Computed values

formula, symmetry, case, method, remark, result, experiment
6R-TaSe2, #160, "initial space group R3m, form 2", LDA, -, density of states N(E) averaged over approximately E_F ± 0.2 eV 0.600 states/eV per atom, -
cubic MoWCo4, #216, -, PBE, -, density of states N(E) averaged over approximately E_F ± 0.2 eV 1.657 states/eV per atom; spin polarisation near the Fermi level -14.12 %; highest spin magnetic moment among all atomic sites 0.436 μ_B, -
rhombohedral NaMoSO, #160, "biaxial ε_∥ = -1%, (0001) plane", r2SCAN+D3(BJ)-ATM, -, density of states N(E) averaged over approximately E_F ± 0.2 eV 0.375 states/eV per atom; average band velocity magnitude at E_F 4.745 10⁵ m/s; E(ε) − E(0) 2.007 meV/atom; average in-plane stress (σ_xx + σ_yy)/2 (tensile > 0) -2.328 GPa, -
epsilon-Ti2N, #136, "biaxial ε_∥ = -1%, (001) plane", SCAN, -, density of states N(E) averaged over approximately E_F ± 0.2 eV 0.457 states/eV per atom, -
TaNbN2, Pmm2, -, SCAN, -, density of states N(E) averaged over approximately E_F ± 0.2 eV 0.048 states/eV per atom, -
monoclinic TiVWGe6, #3, "uniaxial strain ∥ [010]: +2.4%, transverse dimensions constant", r²SCAN, -, density of states N(E) averaged over approximately E_F ± 0.2 eV 0.456 states/eV per atom, -
cubic NbC, -, -, PBEsol, -, density of states N(E) averaged over approximately E_F ± 0.2 eV 0.361 states/eV per atom; average band velocity magnitude at E_F 8.169 10⁵ m/s, -
Hf3InN4, Pm-3m, -, r²SCAN, -, density of states N(E) averaged over approximately E_F ± 0.2 eV 0.258 states/eV per atom; shear modulus (VRH average) 122.4 GPa; E_VRH 313.4 GPa; elastic tensor component C11 472.1 GPa; elastic tensor component C12 120.8 GPa; elastic tensor component C44 95.79 GPa, -
2H-BaCoO3, #194, -, PBE+U, -, density of states N(E) averaged over approximately E_F ± 0.2 eV 0.315 states/eV per atom; spin polarisation near the Fermi level -97.43 %; highest spin magnetic moment among all atomic sites 0.843 μ_B, "ordered moment = 0.53 μB (hexagonal, chains of face-sharing CoO6 octahedra, for Co, neutron powder diffraction)"
A15 Mo3Al, Pm-3n, -, LDA (VWN), -, density of states N(E) averaged over approximately E_F ± 0.2 eV 0.441 states/eV per atom, -
HfSnSe4, -, "sheet, on the lattice of HfSnS4", PBEsol, doubtful, density of states N(E) averaged over approximately E_F ± 0.2 eV 0.198 states/eV per atom, -
trigonal RuCoNiSi6, #156, "biaxial ε_∥ = +0.75%, (0001) plane", optB88-vdW, -, density of states N(E) averaged over approximately E_F ± 0.2 eV 0.383 states/eV per atom, -